DFT results

| formula | space group | system | experimental value | functional | remark | result |
|---|---|---|---|---|---|---|
| tetragonal Nb₂Se | No. 129 | ε_biax = -2% in the (001) plane | - | r2SCAN+D3(BJ) | - | strain perpendicular to the (001) plane 1.670 % |
| trigonal ordered Sn₀.₅Ge₀.₅Pb₂ | No. 156 | - | - | r²SCAN | - | near-Fermi-level density of states (DOS, window half-width ≈ 0.4 eV) 0.267 states/eV per atom |
| B1 indium(III) antimonide | - | under an applied pressure of 1 GPa | - | WC | - | near-Fermi-level density of states (DOS, window half-width ≈ 0.2 eV) 0.623 states/eV per atom; ⟨vF⟩ 9.965 10⁵ m/s |
| PtZn3 | I4/mmm | - | - | GGA-PBEsol | - | theoretical E_gap 0.00 eV |
| monoclinic ordered Mn₂HgSe₀.₅Te₂.₅ | No. 8 | - | - | r²SCAN | - | mean distance between the manganese site and the 4 closest atoms 2.727 Å |
| Co2ZnSn4 | R-3m | - | - | HSE | - | near-Fermi-level density of states (DOS, window half-width ≈ 0.2 eV) 0.343 states/eV per atom |
| monoclinic ordered Mg₀.₂Cd₀.₄Hg₀.₄S | No. 12 | - | - | GGA-PBEsol | - | formation energy from the elements -0.50 eV/atom |
| Zr2VCo2Cu | P21/m | - | - | DFT-LDA | doubtful: it includes the strain energy of another functional's geometry | energy per atom referenced to the C2/m atomic arrangement -8.536 meV atom⁻¹ |
| tetragonal FeNi₃ | No. 139 | - | - | GGA-PBEsol | not the ground state; doubtful | density 9.126 g/cc; avg. NN distance rNN 2.460 Å; a-axis lattice constant 3.487 Å; unit-cell parameter c 6.940 Å; mean distance between the nickel site and the 12 closest atoms 2.462 Å |
| monoclinic HfRu₃Si₄ | No. 6 | - | - | DFT-LDA | - | near-Fermi-level density of states (DOS, window half-width ≈ 0.2 eV) 0.289 states/eV per atom |
| NbFeBC | P4/nmm | - | - | MACE-MPA-0 (machine-learned potential) | - | bulk elastic modulus 193 GPa |
| rhombohedral ordered Ga₀.₇₅Al₀.₂₅P₀.₂₅Sb₀.₇₅ | No. 160 | ε_biax = +0.5% in the (0001) plane | - | MS-B86bl | - | near-Fermi-level density of states (DOS, window half-width ≈ 0.2 eV) 0.036 states/eV per atom |
| monoclinic ordered CdPb₄Se₁.₅S₀.₅Te₃ | No. 6 | - | - | r²SCAN | doubtful: the cells may differ in a second way, such as a distortion that only some of them made, so their differences needn't come from the stated change | volume 34.5 Å³ per atom |
| Cs3MoO3H3 | R3 | - | - | HSE | - | volume 20.7 Å³ per atom |
| monoclinic C₁₈H₁₀I₂N₂O₄ | No. 14 | - | volume = 12.44 Å³/atom (293 K, diffraction) | SCAN+rVV10 | doubtful: it relaxed to a cell whose proportions differ from the given one's by over 8% | volume 10.9 Å³ per atom |
| orthorhombic DyRu₂BP | No. 63 | - | - | MACE-MPA-0 (machine-learned potential) | - | VRH shear modulus G 61.75 GPa; E_VRH 166.4 GPa; Voigt-Reuss-Hill Poisson ratio ν_VRH 0.347; longitudinal wave speed cL in a polycrystal 5.432 km/s; transverse elastic wave velocity in the polycrystal 2.627 km/s; Debye temperature ΘD from the average sound velocity 355.8 K |
| tetragonal InGa₂Se₄ | No. 111 | ε_biax = +1.2% in the (100) plane | - | BEEF-vdW | - | volume 29.5 Å³ per atom |
| rhombohedral Sr₃RuO₆ | No. 148 | - | - | SevenNet-l3i5 (machine-learned potential) | - | volume 16.3 Å³ per atom |
| orthorhombic ordered Ga₀.₄Al₀.₆N | No. 44 | - | Ga0.4Al0.6N (alloy, wurtzite, P63mc): band gap = 4.72 eV (film, 295 K, optical transmission) | HSE | - | theoretical E_gap 4.44 eV |
| BeCdSnO4 | P-421m | - | - | HSE | - | formation energy from the elements -1.60 eV/atom |
| Pt2CuAl | P2/m | +1% uniaxial strain along [001] | - | r²SCAN | - | theoretical E_gap 0.00 eV |
| monoclinic RuInS₄ | No. 14 | - | - | MACE-MPA-0 (machine-learned potential) | - | formation energy from the elements -0.27 eV/atom |
| tetragonal Mn₅Ga₂Ge | No. 119 | +2% (001) biaxial strain, out-of-plane dimension fixed | - | HSE | not the ground state | near-Fermi-level density of states (DOS, window half-width ≈ 0.4 eV) 0.399 states/eV per atom; highest spin moment of any atom 4.499 μB |
| rhombohedral ordered Ta₀.₅Nb₀.₅O₂ | No. 160 | - | - | r²SCAN | - | near-Fermi-level density of states (DOS, window half-width ≈ 0.2 eV) 0.881 states/eV per atom |